crystal  space group  system  functional  remark  result  measured
In9O8  Fm-3m  -  r²SCAN  -  V/N 17.4 Å³/atom  -
HgZn2SbI3  Pmm2  -  DD-r2SCANH with spin-orbit coupling  -  calculated E_gap 1.66 eV  -
Ra2SiSb4  I-42d  temperature: 300, bands: hse06, carriers: electrons, doping: 19  phonons at Γ and the response to a field (r2SCAN)  -  ε_static as supplied to AMSET 19.4; effective energy of the polar optical phonons 10 meV  -
NaFeS2(110) slab  C2/c  -  r²SCAN  -  γ_surf 0.19 J m-2  -
In4Sn2Bi  I4/mmm  -  r²SCAN  -  ρ 7.73 g cm⁻³; decomposition energy (negative if stable) 121 meV atom⁻¹; atomization energy per atom 2.53 eV atom⁻¹; total DOS at the Fermi energy 0.45 per eV per atom  -
Na2ZnPbSn4  P1  temperature: 600, bands: hse06, doping: 19  Boltzmann transport in two models of scattering (r2SCAN's bands fitted to HSE06's, with spin-orbit coupling)  -  two-signed Seebeck coefficient at 600 K 13 μV/K  -
Li10Au3Zn4GaAl2As10  C2  (15-1) surface  r²SCAN  may be polar  γ_surf 0.52 J m-2  -
Cr2IrB6  Cmcm  -  r²SCAN  -  net magnetization 0.00 Bohr magnetons per atom  -
Hg5Bi2  R-3m  -  r2SCAN+rVV10  -  ρ 12.82 g cm⁻³; decomposition energy (negative if stable) 86 meV atom⁻¹; atomization energy per atom 1.17 eV atom⁻¹; total DOS at the Fermi energy 0.36 per eV per atom  -
KSbTe2  R3m  temperature: 300  Boltzmann equation in PET-MAD, on a structure that the potential relaxed and DFT didn't  -  mean frequency-normalised phonon linewidth at room temperature from MLIP-based Boltzmann transport 14.31 %  -
Cs3TaSb8  C2  -  r²SCAN  -  formation energy -0.34 eV atom⁻¹  -
r-BN  R3m  -  r²SCAN  -  incompressibility 131 GPa  bulk modulus = 33.4 GPa (rhombohedral, energy-dispersive XRD)
HgZn10Tl  I41/amd  -  PBEsol  -  net magnetization 0.00 Bohr magnetons per atom  -
Pt3Zn2Ga  Pmmm  spin-orbit: if heavy  Ziman's formula (on r2SCAN's electron-phonon coupling, with PBEsol's spin-orbit correction)  -  (1/ρ)(dρ/dT) of the phonon-limited resistivity at room temperature in r2SCAN with any SOC correction 0.345 % per K  -
wurtzite InN  P63mc  -  HSE06 with spin-orbit coupling where it matters, over all directions  -  m_e* 0.08 m_e  electron mass = 0.07 m_e (wurtzite, at band edge)
Ba5Nb2O9  I4/mmm  -  phonons alone in PBEsol, at 300 K  -  electronic mean free path ℓ at room temperature 13.9 nm  -
Pb3Sn2  Cmcm  -  r²SCAN  -  incompressibility 44 GPa  -
Nb7Bi(100) slab  Pm-3  -  r²SCAN  -  γ_surf 2.02 J m-2  -
Hf2ZrB4  Immm  spin-orbit: if heavy  the Boltzmann equation for a metal (on r2SCAN's electron-phonon coupling, with PBEsol's spin-orbit correction)  -  ρ_ph(300 K) from r2SCAN with any SOC correction 15.10 μΩ cm; smallest principal value of the phonon-limited resistivity tensor at room temperature 9.67 μΩ cm; resistivity anisotropy ρ_max/ρ_min 2.33; electron MFP at room temperature (r²SCAN, incl. SOC correction if any) 12.0 nm; Drude relaxation time at room temperature (r2SCAN, with any spin-orbit correction) 18.2 fs; ρ(300 K) for 8 nm × 8 nm wire (r2SCAN, SOC-corrected where applicable) 17.9 μΩ cm  -
NH4In4IBr4  P21/m  -  r2SCAN+rVV10  -  ρ 4.55 g cm⁻³; decomposition energy (negative if stable) 24 meV atom⁻¹; atomization energy per atom 2.92 eV atom⁻¹  -
Ba3CdCo2O6  C2  -  r2SCAN+U  -  shear modulus G 27 GPa; E-modulus 74 GPa  -
Lu3Au3Sb4  I-43d  -  a learned potential, at 300 K with vibrations, on a structure that the potential relaxed and DFT didn't  -  vibrationally corrected equilibrium volume at room temperature (machine learning interatomic potential) 23.04 Å³/atom  -
Ti4VB2S2  Cmce  -  PBEsol  -  formation energy -1.13 eV atom⁻¹  -
TiSnO3  R3m  -  HSE06  without LO-TO splitting  highest optical phonon frequency at Γ 627 cm-1  TiSnO3 (R-3): highest zone-centre phonon = 706 cm⁻¹ (powder, 300 K, Raman)
Na2MgNbS2F3  P-6m2  -  r²SCAN  -  ρ 3.51 g cm⁻³; decomposition energy (negative if stable) 73 meV atom⁻¹; atomization energy per atom 4.61 eV atom⁻¹  -
MgNiTe  F-43m  -  r²SCAN  -  ρ 6.29 g cm⁻³; decomposition energy (negative if stable) 217 meV atom⁻¹; atomization energy per atom 3.37 eV atom⁻¹; total DOS at the Fermi energy 0.01 per eV per atom  -
Gd3AlTa4O12(11-1) slab  Pm  -  r²SCAN  may be polar  γ_surf 1.59 J m-2  -
Ni2(AsO4)F  Cc  temperature: 300  r2SCAN+U  without scattering by spins  maximum directional κ_L at room temperature from the r2SCAN+U phonon Boltzmann transport equation 4.81 W/mK; directionally averaged isotopically pure lattice thermal conductivity κ_lat at room temperature from the Boltzmann transport equation with r²SCAN+U 4.56 W/mK; r2SCAN+U phonon thermal conductivity in the a direction at room temperature from Boltzmann transport theory 4.22 W/mK; b-axis lattice thermal conductivity κ_l at room temperature from Boltzmann transport theory at the r²SCAN+U level 4.79 W/mK; κ_L along c at room temperature (r2SCAN+U, phonon BTE) 4.31 W/mK  -
InBO2  P-6m2  -  r2SCAN+rVV10  -  calculated Kane energy at the minimum direct band gap 1.93 eV  -
Fe8Co3Au  P4/mmm  -  r²SCAN  -  shear modulus G 74 GPa; E-modulus 195 GPa  -
PrCr2Si2C  P4/mmm  -  Meep, on r2SCAN  -  WGP extinction ratio at λ = 365 nm 30.8 dB; wire-grid pass-axis transmission (365 nm) 65 %  -
TaW12ReS28  Pm  -  HSE06+D3  -  formation energy -0.90 eV atom⁻¹  -